compound  symmetry  system  expt.  theory  remark  result
Mn2FePt2CoAl2  P-4m2  -  -  r2SCAN  doubtful  formation energy from the elements -0.6 eV/atom
SnWO5  C2  +3% uniaxial strain along [010]  -  HSE06  -  calculated smallest valence-to-conduction band gap at the same k-point 4.001 eV
Ir2VZn  P4/mmm  -  -  PBEsol+SOC  -  electronic DOS in a window of about ±0.2 eV centered on the Fermi energy 0.794 states/eV per atom
high tridymite (silicon dioxide)  -  -  SiO2 (P42/mnm): optical gap 8.75 eV (single crystal, 290 K, optical absorption threshold)  HSE06  -  calculated smallest valence-to-conduction band gap at the same k-point 7.186 eV
Ge6HfPt6  P6/mmm  -  -  PBEsol  -  formation energy from the elements -0.3 eV/atom
Se5Sn3TeZn3  P4mm  -  -  PET-OMAD-S (machine-learned potential)  -  formation energy from the elements -0.3 eV/atom
Fr2LiNaSe2  P-4m2  uniaxial ε_[100] = +3%, ε⊥ = 0  -  sX-LDA  -  energy at which optical absorption first reaches 10 per micrometre 3.323 eV; optical reflectance for 589 nm light 15.84 %; refractive index n (λ = 589 nm) 2.322; 589 nm extinction coefficient 0.005; refractive index n (λ = 193 nm) 1.529; 193 nm extinction coefficient 1.320
Ag2HfSSe2  C2/m  -  -  MACE-MPA-0 (machine-learned potential)  -  bulk modulus B0 30 GPa
IrNiPt  P3m1  with the lattice vectors of PtCoNi  -  PBEsol+DMFT  -  long-time d-shell moment in the paramagnet (maximum over sites) 0.231 μ_B; highest instantaneous on-site magnetic moment of the d electrons 1.046 μ_B; ratio of the quasiparticle effective mass to the band mass 1.266
AgPd2Zn  Fm-3m  -  -  HSE06  -  electronic DOS in a window of about ±0.2 eV centered on the Fermi energy 0.136 states/eV per atom
As3OTaY2  Immm  -  -  SevenNet-0 (machine-learned potential)  -  formation energy from the elements -1.3 eV/atom
Cr3Rh13  Amm2  under 16 GPa  -  mBEEF  doubtful  maximum site-projected spin moment 2.381 μ_B
LiCuZnHfS4  P222  -2% uniaxial strain along [010]  -  PBEsol  -  effective mass of electrons 0.49 m0
diphosphorus triselenide (P2Se3)  P-3m1  -  -  HSE06+D3(BJ)  -  formation energy from the elements 0.1 eV/atom
K2O7PbTa2  I4/mmm  -  -  r2SCAN  -  average volume per atom 14 Å^3/atom
Cr2PdTe6  P-31m  under 4 GPa  -  PBEsol+SOC  -  electronic DOS in a window of about ±0.2 eV centered on the Fermi energy 0.428 states/eV per atom; maximum site-projected spin moment 2.561 μ_B; largest single-atom μ_orb (magnitude) 0.013 μ_B
Ba3ScCo2O9  P-3m1  -  -  r2SCAN  -  electronic DOS in a window of about ±0.4 eV centered on the Fermi energy 0.510 states/eV per atom; DOS spin polarization near EF -57.54 %; maximum site-projected spin moment 2.425 μ_B
BeHg5Te6  P3m1  -  -  TASK  doubtful: the gap is so narrow that the bands may be inverted  effective mass of electrons 0.03 m0
Mn2Ni3Pd3  Pmmm  -  -  GAM  -  net magnetic moment μ 1.4 μB per atom
Ge3LaMg4  P4/mmm  -  -  HSE06  -  calculated energy gap 0.0 eV
BiGaMg2O6  R3  -  -  PBEsol+D3(BJ)  -  average volume per atom 11 Å^3/atom
CsScTe2  P6_3/mmc  -  -  LDA  -  average volume per atom 33 Å^3/atom
Co2PtNi  Pmma  -  -  PBEsol+DMFT  -  long-time d-shell moment in the paramagnet (maximum over sites) 0.940 μ_B; highest instantaneous on-site magnetic moment of the d electrons 1.679 μ_B; ratio of the quasiparticle effective mass to the band mass 2.311
CoNi2PtSi4  Pm  -  -  MACE-MPA-0 (machine-learned potential)  -  formation energy from the elements -0.6 eV/atom
AlGaTa6  P-4m2  -  -  MS-PBEl  doubtful: it includes the strain energy of another functional's geometry  formation energy from the elements -0.1 eV/atom
CCdMnTi2  P4/mmm  -  -  PBEsol  -  average volume per atom 13 Å^3/atom
AsTe  Fm-3m  -  -  GW (G0W0@PBEsol)  -  calculated energy gap 0.0 eV
AlFe4Hf5  P4/mmm  -  -  HSE06  -  calculated energy gap 0.0 eV
S4TeZn5  I-4  -  -  SevenNet-0 (machine-learned potential)  -  formation energy from the elements -0.7 eV/atom
P4Sn3  P-43m  -  -  vdW-DF3-opt2  -  effective mass of electrons 0.30 m0
Zn2SSe  R3m  -  -  PET-MAD-S 1.6 (machine-learned potential)  -  average volume per atom 21 Å^3/atom
PtS8SnTi2  P3m1  -  -  SCAN  -  hole effective mass (harmonic mean over directions) 1.774 m0